Benchmark for β-Hg(IO3)2

Volume: calculated: r²SCAN 16.13 Å³/atom; r2SCAN+rVV10 15.47 Å³/atom; r2SCAN+D4 15.65 Å³/atom; HSE06+D3 15.86 Å³/atom | lab: 15.78 Å³/atom (diffraction); 15.72 Å³/atom (diffraction)